Simulation summary

formula; symmetry; expt.; functional; mean atomic volume [A^3/atom]
rock-salt ScN; #225; volume 11.39 Å³/atom (diffraction); PBEsol; 11
BaAl₄; #139; -; PBEsol; 23
NiAs-type CrSb; -; volume 19.88 Å³/atom (diffraction); LDA; 19
CaLa; #221; -; PBEsol; 38
SnGeSe2; Pmn21; -; LDA; 23
Cd2TeS; P-4m2; -; PBE; 31
ordered NiGe₀.₂₅Si₀.₇₅; #25; -; WC; 12
ordered Hf₀.₅Zr₀.₅O₂; #4; -; r2SCAN; 12
Co2AlGa; P4/mmm; -; r2SCAN; 11
Sc₂AlGaO₆; #146; -; PBE; 11
wulfenite (PbMoO4); I41/a; volume 14.88 Å³/atom (diffraction); LAK; 15
TiW₄; #12; -; PET-OMat-S (machine-learned potential); 16
HfZrGe₂O₈; #6; -; PBE; 12
Ti₂Nb₂CN₃; #139; -; PBEsol; 10
Hf₃Ti₃NiAl₂; #38; -; SevenNet-0 (machine-learned potential); 18
VCoNiSi₆; #107; -; PBE; 14
PbSbAsO6; P312; -; PBEsol; 14
InS; #194; InS (Pnnm): volume 23.29 Å³/atom (diffraction); PBE+D3(BJ); 26
HfZr₅N₆; #12; -; PBEsol; 12
In₂GaAlSeS₅; #1; -; r2SCAN; 20
HfTiBr5Cl3; P1; -; PET-MAD-S 1.6+D3(BJ) (machine-learned potential); 29
ScInGaN₃; #8; -; PBEsol; 11
CaGe₂; #164; -; PBE; 24
zinc-blende GaBi; F-43m; -; PET-MAD-S 1.6 (machine-learned potential); 32
CaPd₂As₂; #139; -; PBEsol; 19
ZrSiO4; Pmc21; ZrSiO4 (I41/amd): volume 10.86 Å³/atom (diffraction); rigid-ion Morse (force field); 18
InGaAl₂O₆; #8; -; revPBE; 11
TiO₂(B); -; TiO2 (P42/mnm): volume 10.40 Å³/atom (diffraction); r2SCAN; 12
ReGe₂; #12; -; r2SCAN; 16
AlGaO₃; #6; -; PBEsol; 10
Ni₂Cu₃; #139; -; MEAM (force field); 11
ordered Si₀.₈₇₅Ge₀.₁₂₅; #215; -; LDA; 20